DFT results

rhombohedral Sb<sub>2</sub>Te<sub>3</sub> (R-3m)
functional: HSE06
high-frequency relative permittivity: 25.9
experiment: electronic permittivity = 32.5 (along c)

spinel CdCr<sub>2</sub>O<sub>4</sub> (Fd-3m)
functional: HSEsol
high-frequency relative permittivity: 4.51
experiment: electronic permittivity = 4.6 (cubic spinel, single crystal, infrared reflectivity fit)

rock-salt PbTe (Fm-3m), at the r2SCAN+rVV10 geometry
functional: PBEsol
remark: on the structure from r²SCAN+rVV10
high-frequency relative permittivity: 29.3
experiment: electronic permittivity = 33 (cubic)

Ba<sub>9</sub>SrTi<sub>10</sub>O<sub>30</sub> (P4)
functional: RPBE
high-frequency relative permittivity: 5.38